Crystal; Space group; Case; lab value; Method; Remark; Result
Co3 Fe2 Pt3; P4mm, tetragonal; -; -; MS2; doubtful: it includes the strain energy of another functional's geometry; formation energy from the elements -0.17 eV per atom
B1 In3 N4; P3m1, trigonal; -; -; WC; -; volume per atom 13.2 A^3/atom
C2 Ge1 Pb2; R3m, rhombohedral; at 3 GPa; -; rVV10; -; volume per atom 21.2 A^3/atom
ScZrRu3Ni3; P-4m2; -; -; GGA-PBEsol; -; D(E) averaged from about 0.2 eV below to about 0.2 eV above E_F 1.012 states/eV per atom
Al1 As2 Ga5 P4; P3m1, trigonal; +1.6% uniaxial strain along [11-20]; -; WC; -; hole eff. mass (directional harmonic avg.) 0.159 mₑ
Hf4 N3; I4/mmm, tetragonal; -1.5% uniaxial strain along [001]; -; GGA-PBEsol; -; calculated band-gap energy 0.00 eV
Ni3 Ru7; Amm2, orthorhombic; +1.6% biaxial strain in the (100) plane, other dimensions held; -; GGA-PBE; -; "average nearest-neighbour interatomic distance 2.615 angstrom; minimum distance from Ni to its nearest neighbors 2.565 angstrom; d_max from Ni to its first coordination shell 2.733 angstrom"
ordered ScIn0.5Ga0.5O3; R3, rhombohedral; -3% uniaxial strain along [0001]; -; GGA-PBEsol; -; "hole eff. mass (directional harmonic avg.) 1.502 mₑ; strain energy E_s 6.448 meV atom⁻¹; longitudinal stress in uniaxial tension (+) or compression (−) -5.674 GPa"
Al6 Nb1 W1; P4/mmm, tetragonal; -; -; GGA-PBEsol; -; formation energy from the elements -0.27 eV per atom
Sc2Pd3Al3; P-4m2; +2.25% biaxial strain in the (001) plane; -; MACE-MPA-0 (machine-learned potential); -; "strain energy E_s 7.164 meV atom⁻¹; average of the two in-plane principal stresses (tension taken as positive) 2.936 GPa"
Fe1 Mn1 Pt6; P4/mmm, tetragonal; -; -; MS2; -; net magnetic moment μ 1.12 μB per atom
ordered WS0.5SeTe0.5; Cm, monoclinic; -; -; optB88-vdW; -; m_e* 0.52 mₑ
titanium orthosilicate; F-43m, cubic; on the lattice of GeSiO4; -; GGA-PBEsol; -; m_e* 2.95 mₑ
W3MoS2Se6; P3m1; -2% uniaxial strain along [1-100]; -; PET-OMAD-S+D3(BJ) (machine-learned potential); -; "strain energy E_s 4.861 meV atom⁻¹; longitudinal stress in uniaxial tension (+) or compression (−) -4.298 GPa"
LaPbAlTiO6; P42/mmc; -3% biaxial strain in the (001) plane, other dimensions held; -; PET-MAD-S 1.6 (machine-learned potential); -; "strain energy E_s 31.46 meV atom⁻¹; average of the two in-plane principal stresses (tension taken as positive) -15.87 GPa"
ordered SnZr0.5Ti0.5O3; P4/mmm, tetragonal; -; -; HSE06; -; calculated direct gap E_g,dir 2.187 eV
Mg7 Pb1 Se6 Te2; Amm2, orthorhombic; -; -; HSE06@PBE; -; calculated direct gap E_g,dir 2.581 eV
La2Ni12P7; P-3; -; -; GGA-PBE; -; volume per atom 13.0 A^3/atom
Al5 Co2 Cu1 Mn1 Pt1; Pm, monoclinic; -; -; PET-OMat-S (machine-learned potential); -; "polycrystalline shear modulus in the Voigt-Reuss-Hill approximation 56.73 GPa; E_Hill 149.2 GPa; Poisson's ratio (Hill) 0.315; longitudinal acoustic velocity (polycrystalline average) 5.357 km/s; transverse acoustic velocity v_T in polycrystalline form 2.782 km/s; θ_D from elastic constants 396.0 K"
ordered In1.5Al0.5O3; R3, rhombohedral; -; -; PBEsol0; -; calculated band-gap energy 4.02 eV
Bi1 La1 O6 Sc1 Ti1; R3, rhombohedral; -; -; CHGNet 0.3.0 (machine-learned potential); without LO-TO splitting; top zone-centre optical mode 513 cm-1
Mo1 Se4 Ta1; P-3m1, trigonal; +1.5% biaxial strain in the (0001) plane, other dimensions held; -; PBE+D3(BJ); doubtful; D(E) averaged from about 0.4 eV below to about 0.4 eV above E_F 0.351 states/eV per atom
Cd1 Cu2 O4 Sn1; P-3m1, trigonal; -; -; PBE+D3(BJ); -; "a-axis lattice constant 3.277 angstrom; lattice constant c 11.11 angstrom; ρ_calc 6.784 g cm⁻³; average nearest-neighbour interatomic distance 2.124 angstrom"
Cd2Zn2S3Te; P3m1; -; -; r2SCAN+D3(BJ); doubtful: it includes the strain energy of another functional's geometry; formation energy from the elements -0.74 eV per atom
VTaO4; Cmmm; +0.5% biaxial strain in the (100) plane; -; GGA-PBE; -; "a-axis lattice constant 6.605 angstrom; unit-cell parameter b 6.775 angstrom; lattice constant c 3.051 angstrom; ρ_calc 7.197 g cm⁻³; average nearest-neighbour interatomic distance 2.004 angstrom; minimum distance from V to its nearest neighbors 2.009 angstrom"
ordered Sn0.5Ge0.25Si0.25; P-4m2, tetragonal; at 3 GPa; -; GGA-PBEsol; -; "a-axis lattice constant 4.215 angstrom; lattice constant c 5.944 angstrom; ρ_calc 5.316 g cm⁻³; average nearest-neighbour interatomic distance 2.571 angstrom; minimum distance from Sn to its nearest neighbors 2.564 angstrom; d_max from Sn to its first coordination shell 2.594 angstrom"
titanium dioxide; P42/nmc, tetragonal; on the lattice of HfO2; "unstrained TiO2 (P42/mnm): electronic permittivity 6.34 (average over crystal directions); unstrained TiO2 (phase not stated): refractive index 2.5 (powder), size of the birefringence 0.287 (single crystal)"; GGA-PBE; -; "min. optical phonon freq. at Γ (imag. as negative) -135.5 cm-1; ε_∞ (isotropic average) 8.741; mean long-wavelength refractive index 2.957; n_e − n_o -0.613"
HgFeAl4Se8; F-43m; +2.25% biaxial strain in the (001) plane; -; GGA-PBE; -; net magnetic moment μ 0.29 μB per atom
potassium manganese fluoride; P4/mmm, tetragonal; on the lattice of KFeF3; -; HSEsol; -; net magnetic moment μ 0.00 μB per atom
Bi1 K2 O6 Ta1; Amm2, orthorhombic; -; -; GGA-PBEsol; -; "ρ_calc 6.851 g cm⁻³; average nearest-neighbour interatomic distance 2.154 angstrom; a-axis lattice constant 8.156 angstrom; unit-cell parameter b 5.787 angstrom; lattice constant c 5.795 angstrom; average of the 6 shortest interatomic distances from the Bi site 2.074 angstrom"
MgZn5O6; P3m1; -3% biaxial strain in the (10-10) plane; -; GGA-PBEsol; -; "strain energy E_s 12.11 meV atom⁻¹; average of the two in-plane principal stresses (tension taken as positive) -5.178 GPa"
In3 P1 Sb2; I4/mmm, tetragonal; at 2 GPa; -; LDA; -; volume per atom 24.0 A^3/atom